Computed values

[MS0] Ag2ZnSiS4 (I-4): calculated bandgap energy = 2.15 eV [expt.: Ag2ZnSiS4 (monoclinic, Pc): band gap = 3.28 eV (direct)]
[TASK] Li2O (Fm-3m): calculated bandgap energy = 7.15 eV [expt.: optical gap = 6.6 eV (optical absorption)]
[SevenNet-0 (machine-learned potential)] La2Pt2Hg (Immm) (remark: doubtful: it relaxed to a cell whose proportions differ from the given one's by over 8%): atomic volume = 24.7 Å³ per atom
[r²SCAN] chalcopyrite-type SnZnSb2, under uniaxial strain of -3% in the [110] direction: atomic volume = 31.0 Å³ per atom